| Compound | Symmetry | Case | Method | Remark | Result | experimental value |
|---|---|---|---|---|---|---|
| Hf1 Se1 Te1 | C2/m | ε_biax = +1.5% in the (100) plane, all other strains zero | r2SCAN | - | computed smallest direct gap 0.522 eV | - |
| triclinic CaGe2O5 | - | ε_biax = +2% in the (100) plane, all other strains zero | HSE06 | doubtful: two programs disagree under PBEsol | energy relative to the unstrained cell 9.849 meV/atom | - |
| Au5 Ba1 | F-43m | - | PBEsol | - | volume 20.7 Å³/atom | Au5 Ba1 (P6/mmm): volume 21.23 Å³/atom (diffraction) |
| P2 Ru2 Sr1 | I4/mmm | - | PBEsol | - | phonon-limited resistivity at 300 K 23.9 μΩ cm | - |
| La1 Re1 Si2 | Cmcm | - | SOGGA | - | formation energy -0.61 eV/atom | - |
| Sr3PbO4 | Amm2 | +4.5% biaxial strain in the (100) plane | r2SCAN | - | lowest optical phonon at the zone centre (negative if imaginary) -74.56 cm⁻¹; mean electronic relative permittivity 4.604; long-wavelength refractive index (mean over directions) 2.146 | - |
| Ni2CuIn | I-4m2 | - | PET-OMat-S (machine-learned potential) | - | formation energy -0.02 eV/atom | - |
| Bi1 Br3 Cl3 Cs1 Hg1 | P1 | - | r²SCAN+D4 | doubtful | hole mass (harmonic mean over directions) 7.841 m_e | - |
| Mg4Pt2SnGe | P-6m2 | - | PET-MAD-S 1.6 (machine-learned potential) | - | volume 18.7 Å³/atom | - |
| Cs1 Rb3 Te2 | P-4m2 | - | PET-OMat-S (machine-learned potential) | - | shear modulus (Hill average) 4.78 GPa; Young's modulus (Hill average) 12.51 GPa; elastic constant C11 16.40 GPa; elastic constant C12 8.83 GPa; elastic constant C13 7.05 GPa; elastic constant C33 18.64 GPa | - |
| wurtzite-derived Mg2SbN3 | - | - | DD-RSH-CAM | - | computed smallest direct gap 3.299 eV | - |
| Ni1 Pt1 V10 | P-1 | - | LDA | doubtful: it includes the strain energy of another functional's geometry | formation energy -0.18 eV/atom | - |
| As1 Au2 Ga2 P2 Sb1 | P2 | - | PBEsol | - | formation energy -0.04 eV/atom | - |
| zinc orthosilicate | Pbam | - | optB86b-vdW | - | hole mass (harmonic mean over directions) 1.169 m_e | - |
| Br2 Cl2 Rb2 Zn1 | I4/mmm | - | MACE-MPA-0 (machine-learned potential) | - | bulk modulus 16 GPa | - |
| Cd1 Mg1 O6 Pt2 | R3 | - | PBEsol | doubtful | static dielectric constant 15.0 | - |
| Fe1 Si1 Sn1 | I4/mmm | - | PBEsol | - | formation energy -0.17 eV/atom | - |
| Ca2 Se5 W1 | C2 | - | PBEsol | - | bulk modulus 25 GPa | - |
| C3 Hf1 Zr2 | Immm | - | r2SCAN | - | phonon-limited resistivity at 300 K 16.7 μΩ cm | - |
| C8 Mo2 Si3 Ti3 | P3m1 | - | PET-OMAD-S (machine-learned potential) | - | bulk modulus 189 GPa | - |
| Cr1 Ni4 Pd1 | F-43m | - | MS-PBEl | not the ground state | computed band gap 0.00 eV | - |
| Sr3BaS4 | Pm-3m | - | HSE06 | - | computed smallest direct gap 3.226 eV | - |
| Bi1 In4 P1 Sb2 | Amm2 | - | PET-MAD-S 1.6 (machine-learned potential) | - | lowest optical phonon at the zone centre (negative if imaginary) 25.04 cm⁻¹ | - |
| Au3 Si1 Sr2 | Pmm2 | - | PET-OMAD-S (machine-learned potential) | without LO-TO splitting | highest zone-center phonon frequency 328 cm-1 | - |